Crystal, Symmetry, Case, Functional, Remark, Result, measured
Fe5Be, Cmmm, (010) surface, DFT-r2SCAN, -, adsorption energy of H by r2SCAN -0.87 eV; adsorption energy of N by r2SCAN -2.29 eV; adsorption energy of H less that of N by r2SCAN 1.41 eV, -
(11-20) ScNbNi2Sn2 surface, "R3m, #160", -, the study of adsorption in HSE06+D4 (starting from r2SCAN+rVV10's structures), -, adsorption energy of CO by HSE06+D4 -2.60 eV, -
(111) Mn8Ni9Al18Sb surface, "C2/m, #12", -, DFT-r2SCAN, -, surface energy 1.4 J/m², -
(201) Sc3Se2S2 surface, "C2/m, #12", -, DFT-PBEsol, -, surface energy 0.6 J/m², -
gallium antimonide-I, -, -, r2SCAN+rVV10, -, density 5.59 g/cm³; energy above competing phases -206 meV/atom; cohesive energy 3.12 eV/atom, "density = 5.6137 g/cm³ (single crystal, 298 K), cohesive energy = 134 kcal/mol (ZnS type, atomization enthalpy at 298 K, thermochemical cycle)"
KV3O8 (potassium trivanadate), "P2_1/m, #11", -, DFT-HSE06, -, computed least direct gap 3.62 eV, "smallest direct gap = 2.23 eV (powder, diffuse reflectance)"
ScZr2N3, "P6_3mc, #186", -, DFT-r2SCAN, -, formation energy -2.0 eV per atom, -
inverse spinel NiFe2O4, Imma, -, DFT-HSE06, -, computed least direct gap 3.12 eV; density 5.38 g/cm³; energy above competing phases -42 meV/atom, "NiFe2O4 (spinel, Fd-3m): density = 5.38 g/cm³ (298 K)"
D019 Ni3In, -, -, DFT-r2SCAN, -, magnetic moment 0.0 μB per atom, -
zinc silicate-III, -, substitutional chromium impurity at the zinc site, the study of a defect in HSE06 (with r2SCAN's lattice and size correction), -, "defect's donor level by HSE06, below the conduction-band bottom 1.77 eV; defect's deepest level by HSE06, from the nearer band edge 1.77 eV", -
Ga4SnSb2Te, I-4, -, r2SCAN+rVV10, -, volume 29 Å³ per atom, -
V3Si2O8, "P2_1/c, #14", -, DFT-HSE06, -, magnetic moment 0.0 μB per atom, -
MgZn3Se4, "I-42m, #121", -, DFT-r2SCAN, -, volume 24 Å³ per atom, -
Li5ReN4, "Pmmn, #59", -, r2SCAN+rVV10, -, formation energy -0.8 eV per atom, -
NiPSe3, C2/m, -, r2SCAN+rVV10, -, exfoliation energy 18.1 meV/Å²; exfoliation energy without the dispersion term 3.38 meV/Å², -
TmNb2B6, "P6/mmm, #191", -, DFT-r2SCAN, -, shear modulus 224 GPa; Young's modulus 519 GPa, -
TiS3, P21/m, -, HSE06+D3, -, computed band gap 1.1 eV, band gap = 1.0 eV
(211) RbCdAuS2 surface, "Pcca, #54", -, DFT-r2SCAN, -, surface energy 0.4 J/m², -
HfZrN2, "R-3m, #166", selenium interstitial defect, DFT-r2SCAN, -, change of the cell's net moment with one Se atom added 0.00 μB, -
NaNdTi2O6, "Pmn2_1, #31", -, HSE06+D3, 4f levels left out, computed least direct gap 3.92 eV; computed band gap with spin-orbit coupling 3.89 eV, -
(11-2) HfTi2O6 surface, "C2/m, #12", -, r2SCAN+rVV10, perhaps lowered by a distortion, surface energy 1.2 J/m², -
(111) Zr4Zn2O surface, "Fd-3m, #227", -, "the study of a molecule's splitting in DFT (r2SCAN, on a path from the gas that only a learned potential relaxed)", on the Zr side of (111), barrier to splitting gaseous H2 in r2SCAN 0 eV, -
In2SbAs, "I-42d, #122", -, HSE06+D3, -, magnetic moment 0.0 μB per atom, -
ScSbSe3, "R3m, #160", -, r2SCAN+D4, -, bulk modulus 35 GPa, -